Task: estimate the GW (G0W0 from PBEsol) result for diamond (C).
Answer: computed E$_{g}$ 5.4 eV
Experiment gives C (Fd-3m) a band gap of 5.47 eV (diamond II).

Task: estimate the PBE result for Os (P6$_{3}$/mmc, #194).
Answer: V/N 14 Å³ per atom
Measurements on it find a volume of 13.99 Å³/atom (diffraction).